How well do first-principles methods describe CaMn2Bi2 (P-3m1)?

Lattice constant a: calculated: r2SCAN 4.625 Å | measured: 4.636 Å (hexagonal Ce2SO2-type, single crystal, x-ray diffraction); 4.629 Å (trigonal La2O3-type, single crystal, 296 K, single-crystal XRD)
Bulk modulus: calculated: r2SCAN 42 GPa; r2SCAN+rVV10 43.6 GPa | measured: 38.6 GPa (trigonal La2O3-type, single crystal, 296 K, single-crystal XRD compression curve)
Lattice constant c: calculated: r2SCAN 7.609 Å | measured: 7.635 Å (hexagonal Ce2SO2-type, single crystal, x-ray diffraction)